When B2 HoRh is calculated with rVV10, the volume is 20.2 Å³/atom. As measured, HoRh (Pm-3m) has a volume of 19.44 Å³/atom (diffraction).

We ran B3LYP on PbCu₂O₂ (C2/c) (geometry optimized with r2SCAN) and found that its calculated band gap is 2.11 eV. Experimentally, PbCu2O2 (C2/c) has a band gap of 1.7 eV (powder, optical measurement).